Simulation summary

Rh3TlO6 (Cmcm, #63) by r²SCAN => formation energy from the elements -0.87 eV per atom
Li2GaAlTe4 (I-4) by HSE06+D3 => formation energy from the elements -0.75 eV per atom
Ti3N4 (titanium(IV) nitride) (Pm-3m, #221) by r²SCAN => incompressibility 268 GPa; vs experiment: Ti3N4 (I-43d): bulk modulus = 290 GPa (X-ray P-V equation of state in a diamond anvil cell)
TaTiC (F-43m, #216) by r²SCAN => ρ 9.85 g/cc, energy relative to competing phases 94 meV atom⁻¹, crystal binding energy relative to isolated atoms 7.39 eV per atom, DOS(E_F) 0.69 per eV per atom
Hg2SnGeAs4 (I-4), interstitial H by r2SCAN+rVV10 => binding energy (BE) of one additional H atom -0.80 eV, ΔV on adding one H atom 16.4 Å^3, M_tot(host cell + one H atom) − M_tot(host cell) 0.00 μ_B
IrNaS2 (R-3m, #166), (0001) face by r2SCAN+rVV10 => ionization potential (IP) 2.01 eV
Ga2Mn5Si (I4/mmm, #139) by r²SCAN => ρ 7.15 g/cc, energy relative to competing phases 47 meV atom⁻¹, crystal binding energy relative to isolated atoms 3.52 eV per atom, DOS(E_F) 0.45 per eV per atom
CaCo2Pt10Sn3 (P4/mmm) by r²SCAN => average volume per atom 16.0 Å³ per atom
Y6Mg6N4Se7Br2F2 (C2/m) by r²SCAN => modulus of rigidity (G) 42 GPa, Young's modulus (Y) 106 GPa
RbCaCl3 (rubidium calcium chloride) (Pnma, #62), (100) face by r2SCAN+rVV10 => surface energy 0.39 J/m^2
Cu5La6Sb8 (I-4, #82) by r²SCAN => ρ 7.35 g/cc, energy relative to competing phases 10 meV atom⁻¹, crystal binding energy relative to isolated atoms 4.33 eV per atom, DOS(E_F) 0.29 per eV per atom
B4O3N2 (Cmcm, #63) by r²SCAN => magnetization M 0.00 Bohr magnetons per atom
Cu6Ge5O17BF (P1, #1) by r2SCAN+U => ρ 3.46 g/cc, energy relative to competing phases 73 meV atom⁻¹
Ag2S (silver sulfide) (Pn-3m, #224), (311) face by r²SCAN => surface energy 0.27 J/m^2
zinc-blende MnSe (F-43m) by r2SCAN+rVV10 => incompressibility 54 GPa
BaB4N5H (Pnma, #62), pH: 7 by a Pourbaix diagram (r2SCAN, with tabulated energies of ions and oxides) => energy above the Pourbaix hull at pH = 7 and E = 0 V 0.93 eV per atom, proportion of atoms other than O and H forming aqueous or gaseous species at 0 V and pH 7 100 %, V(O-containing solid products)/V(parent) at pH 7, E = 0 V 0.0
RuSc5S4 (I4/m, #87), (310) face by RPBE => adsorption energy of atomic nitrogen at the GGA-RPBE level -1.49 eV
LiBaMg2MnO4(PO4)2 (P-3) by r2SCAN+rVV10 => modulus of rigidity (G) 40 GPa, Young's modulus (Y) 97 GPa
Ti9Zn2Cd2N8 (P-3m1, #164) by r²SCAN => average volume per atom 11.4 Å³ per atom
AlGa3N4 (Pmn21, #31) by HSE06 => formation energy from the elements -0.65 eV per atom
Al2TaTi (I4/mmm, #139) by r²SCAN => modulus of rigidity (G) 82 GPa, Young's modulus (Y) 207 GPa
YNi4B (P6/mmm), (10-11) surface, no spin by r²SCAN => work function Φ 3.73 eV
Cd2Sr2As2S (R-3m, #166), neutral S monovacancy, S-rich growth conditions by r2SCAN+rVV10 => E_form 5.25 eV
HoAsO4 (I41/amd), (100) surface by band alignment in G0W0 (on r2SCAN's bands) (remark: 4f levels left out) => G0W0 ionization potential 9.89 eV, one-shot GW electron affinity at the most stable facet 2.66 eV
ZnCu4PdSb (P4/nmm, #129) by r²SCAN => formation energy from the elements -0.11 eV per atom
Ga2ZnMo (I4/mmm, #139) by r²SCAN => average volume per atom 14.6 Å³ per atom
Fe17O18 (P-1, #2) by r2SCAN+U+rVV10 => maximum atomic magnetic moment μ_max 3.92 μ_B, magnetization 0.00 T, magnetic energy difference ΔE = E_other − E_FM (lowest-energy other order) -53 meV per magnetic atom
Ac2AsSe (Fd-3m, #227) by r²SCAN => incompressibility 65 GPa
Ag2Te2Se (R-3m, #166) by r2SCAN+rVV10 => ρ 7.07 g/cc, energy relative to competing phases 70 meV atom⁻¹, crystal binding energy relative to isolated atoms 2.81 eV per atom, DOS(E_F) 0.48 per eV per atom
MnCo2Ga3 (P-3m1) by r²SCAN => ρ 8.47 g/cc, crystal binding energy relative to isolated atoms 3.67 eV per atom, DOS(E_F) 0.39 per eV per atom
CsNb3SnSb4 (P6/mmm) by r2SCAN+rVV10 => area-averaged γ of the equilibrium crystal shape (ECS) 0.52 J/m^2, fractional area of the dominant set of symmetry-equivalent faces on the Wulff polyhedron 57 %, Wulff shape flatness 3.46, elongation of the Wulff shape 1, equilibrium morphology sphericity 0.73, formation energy of a 5 nm nanoparticle -0.219 eV per atom
AlZnAg (P-3m1, #164), (0001) face by r²SCAN => work function Φ 4.26 eV